Simulation summary

| Formula | Space group | Case | Functional | Remark | Result | measured |
|---|---|---|---|---|---|---|
| Sc₂In₃Al₂N₇ | I4mm | - | r2SCAN meta-GGA | - | hole mass (harmonic mean over directions) 0.559 m_e | - |
| Sc4BSb2 | I4/mmm | - | HSE06 hybrid DFT | - | calculated band gap 0.00 eV | - |
| Nb₂N | I4₁/amd | - | r2SCAN+rVV10 | - | calculated band gap 0.00 eV | Nb2N (phase not stated): band gap = 0 eV (a metal, no gap) |
| Ag2Mo2O7 | P-1 | +1% biaxial strain in the (100) plane | r2SCANh | - | calculated band gap 3.14 eV | unstrained Ag2Mo2O7 (P-1): band gap = 2.63 eV (diffuse reflectance) |
| HfW3C2N2 | R-3m | - | HSE06 hybrid DFT | - | formation energy -0.04 eV/atom | - |
| MoCo | Pm3̄m | with the lattice vectors of TiCo | r2SCAN meta-GGA | - | largest spin moment on one atom 1.788 μB | - |
| RbCl₃ | R3̄m | - | HSE06 hybrid DFT | - | calculated smallest direct gap 4.246 eV | - |
| BaCr2O5 | Pmmn | +4.5% uniaxial strain along [001] | DFT (PBEsol) | - | volume 14.1 Å³/atom | - |
| Ti₃AuIn₂ | P4/mmm | (001) in-plane biaxial strain of -1.5% | rMS-RPBEl | - | volume 18.0 Å³/atom | - |
| CoNiPt₂ | P6̄m2 | - | DFT (PBEsol) | doubtful: two programs disagree under PBEsol | formation energy -0.01 eV/atom | - |
| rock-salt RbF | Fm-3m | +2% uniaxial strain along [001] | PBEsol+D3(BJ) | - | lowest optical phonon at the zone centre (negative if imaginary) 137.0 cm⁻¹; mean electronic relative permittivity 2.170; long-wavelength refractive index (mean over directions) 1.473; birefringence (extraordinary less ordinary index) -0.004 | unstrained RbF (Fm-3m): electronic permittivity = 1.96 (square of refractive index); unstrained RbF (cubic, Fm-3m): refractive index = 1.396 (at 589 nm) |
| TbRu2GeC | Cmcm | - | PET-OMat-S (machine-learned potential) | without LO-TO splitting | highest zone-center phonon 900 cm-1 | - |